Calculated properties

- Rb$_{2}$MnF$_{6}$ in Fm-3m: r2SCAN effective mass of electrons 3.15 mₑ
- TaAl in P4/mmm, uniaxial [001] strain of +2%: PBEsol mean ε$_{trans}$ -0.511 %
- Ga$_{3}$V$_{3}$N$_{8}$ in P-6, uniaxial [11-20] strain of +0.8%: PBEsol strain energy per atom 0.279 meV per atom, σ (uniaxial, tension positive) 0.889 GPa
- TaMoGeSi3 in P4mm: PET-OMat-S (machine-learned potential) min. optical phonon freq. at Γ (imag. as negative) 137.5 cm-1
- LuGa$_{3}$O$_{6}$ in Cm, -1.2% biaxial strain parallel to (010): PBE first-shell Lu bond distance (max.) 2.234 angstrom, relative change in the (010) interplanar spacing 0.737 %
- NaLiSe in F-43m, -0.75% biaxial strain parallel to (001): PBE min. optical phonon freq. at Γ (imag. as negative) 190.0 cm-1, average high-frequency dielectric constant 4.065
- cubic Laves phase ScAl$_{2}$, under 10 GPa pressure: PBE (remark: without LO-TO splitting) highest optical phonon frequency at Γ 545 cm-1
- RbKNb$_{2}$O$_{6}$ in P4/mmm, uniaxial [001] strain of +1.6%: r2SCAN cell volume per atom 13.1 A^3/atom
- NaAgCl$_{2}$ in R-3m: PET-OMat-S (machine-learned potential) elastic constant C$_{44}$ 7.28 GPa, isotropic Poisson ratio (VRH) 0.378, longitudinal sound speed in the polycrystalline material 3.412 km s⁻¹, transverse elastic wave velocity in the polycrystal 1.512 km s⁻¹, Debye temperature from elastic wave velocities 179.6 K
- WMoS3Se in P3m1, +1% biaxial strain in the (0001) plane, other dimensions held: HSE06@PBE calculated E$_{gap}$ 1.21 eV
- wurtzite ZnTe in P6$_{3}$mc, +0.8% biaxial strain parallel to (0001): GLLB-SC calculated E$_{gap}$ 1.76 eV; vs experiment: ZnTe (P63mc): band gap 2.3 eV (nanostructure, micro-photoluminescence of single nanowires at room temperature)
- V$_{4}$AlTe$_{8}$ in F-43m: PBE formation energy -0.36 eV per atom
- Na$_{2}$Sb$_{2}$O$_{3}$S$_{3}$ in R3: HSE06 calculated E$_{gap}$ 0.00 eV
- PbZrO$_{3}$ in P4mm: LDA formation energy -2.87 eV per atom
- EuNbO3 in Pm-3m: LDA (remark: doubtful) density of states N(E) averaged over approximately E$_{F}$ ± 0.2 eV 0.305 states/eV per atom, spin polarization near E$_{F}$ 18.09 %
- CsCl-type CoSi in Pm-3m: PBEsol density of states N(E) averaged over approximately E$_{F}$ ± 0.2 eV 0.880 states/eV per atom, spin polarization near E$_{F}$ -54.91 %, maximum spin magnetic moment on a single atom 0.506 Bohr magnetons, total-energy difference E − E_P213 208.4 meV per atom
- NiFe in Pmm2: EAM (force field) cell volume per atom 11.3 A^3/atom; vs experiment: NiFe (P4/mmm): volume 11.49 Å³/atom (diffraction)
- Se in Pbam: PBE+D3(BJ) density of states N(E) averaged over approximately E$_{F}$ ± 0.2 eV 0.469 states/eV per atom, total-energy difference E − E_C2/m 3.82 meV per atom
- 3R-MoS$_{2}$ in R3m, uniaxial [0001] strain of +2%: GFN1-xTB (tight binding) (remark: doubtful: it relaxed to a cell whose proportions differ from the given one's by over 8%) strain energy per atom 1.449 meV per atom, σ (uniaxial, tension positive) 1.226 GPa
- zincblende InN, -1.5% biaxial strain parallel to (001): PET-OMAD-S+D3(BJ) (machine-learned potential) strain energy per atom 2.961 meV per atom, ⟨σ$_{∥}$⟩ (tension positive) -2.098 GPa
- MnFe$_{3}$ in Pm-3m: PBEsol (remark: doubtful) density of states N(E) averaged over approximately E$_{F}$ ± 0.2 eV 0.942 states/eV per atom, average band velocity magnitude at E$_{F}$ 3.023 10⁵ m/s, spin polarization near E$_{F}$ -34.57 %, maximum spin magnetic moment on a single atom 2.224 Bohr magnetons
- PbSe in Cmcm, under 1 GPa pressure: rev-vdW-DF2 (remark: doubtful: the k-points may have missed a band edge, or a crossing of bands) calculated E$_{gap}$ 0.69 eV; vs experiment: PbSe (cubic, Fm-3m) at ambient pressure: band gap 0.27 eV (300 K)
- GaTe, freestanding sheet: r2SCAN average in-plane Young's modulus of the sheet 64.41 N/m
- AlNa3CSe in Ima2: MACE-MPA-0 (machine-learned potential) formation energy -0.16 eV per atom
- GeSSe in P3m1: r2SCAN+rVV10 density of states N(E) averaged over approximately E$_{F}$ ± 0.2 eV 0.164 states/eV per atom
- GaN, sheet: SevenNet-0 (machine-learned potential) average in-plane Young's modulus of the sheet 81.68 N/m
- greenockite (CdS), uniaxial [0001] strain of +2.4%: GW (G0W0@PBE) calculated direct band gap 2.134 eV; vs experiment: unstrained CdS (wurtzite, P63mc): band gap 2.5 eV (bulk)
- Ta2NbN3 in P-6: PBE (remark: doubtful) density of states N(E) averaged over approximately E$_{F}$ ± 0.2 eV 0.101 states/eV per atom
- InSbSe3, sheet: r2SCAN effective mass of electrons 0.15 mₑ
- AgGaO$_{2}$ in P4/mmm: PBE+D3(BJ) average band velocity magnitude at E$_{F}$ 1.976 10⁵ m/s
- In2NAs in P-4m2: PET-MAD-S 1.6 (machine-learned potential) cell volume per atom 21.2 A^3/atom
- W$_{4}$S$_{5}$Se$_{3}$ in P3m1, under biaxial strain of -1.5% in the (0001) plane, other dimensions fixed: LDA hole conductivity effective mass (directional harmonic mean) 0.820 mₑ